Computed values

In experiments on Ti0.5Si0.5O2 (alloy), the static permittivity is 23 (sol-gel film calcined at 600 C, 0.5 kHz to 13 MHz, approximate). PBE predicts that titanium orthosilicate (No. 216) (ε$_{biax}$ = +1.5% in the (001) plane, all other strains zero) has a static dielectric constant κ of 5.1.
PBE predicts that Mg2PI (P3m1) (on the lattice of Mg2PBr) has a static dielectric constant κ of 11.3.
PBE gives Ga1 N2 Sc1 (No. 166) a static dielectric constant κ of 255.3.
PBE gives Cd4 S3 Se1 (No. 156) (-1.5% isotropic strain within the (0001) plane) (remark: doubtful) a static dielectric constant κ of 10.3.
PBEsol gives rhombohedral aluminum carbide (+1.5% isotropic strain within the (0001) plane) a static dielectric constant κ of 18.3.
In experiments on AlSb (zincblende, F-43m), the static permittivity is 11. PBE predicts that wurtzite aluminum antimonide (remark: doubtful) has a static dielectric constant κ of 13.1.
Measurements on unstrained HfS2 (CdI2 type, P-3m1) find a static permittivity of 20.5 (in the basal plane, 298 K, infrared reflectance). PBE+D3(BJ) gives CdI2-type hafnium disulfide (+0.75% [1$\bar{1}$00]/[0001] shear strain) a static dielectric constant κ of 30.2.
Experimentally, unstrained SnS2 (P-3m1) has a static permittivity of 17.8 (in the basal plane). PBE+D3(BJ) predicts that 2H-SnS2 (P-3m1) (-0.8% biaxial strain in the (0001) plane) has a static dielectric constant κ of 15.0.
PBE predicts that Al1 N2 Sc1 (No. 156) has a static dielectric constant κ of 11.9.
Experiment gives ZnTe (F-43m) a static permittivity of 9.67 (sphalerite). PBEsol predicts that zinc telluride (No. 216) (remark: doubtful) has a static dielectric constant κ of 11.4.
In the lab, MgTe (β, wurtzite, P63mc) shows a static permittivity of 6.1. r2SCAN gives zincblende magnesium telluride a static dielectric constant κ of 7.3.
r2SCAN gives Hf1 O8 Si2 Zr1 (No. 8) a static dielectric constant κ of 17.6.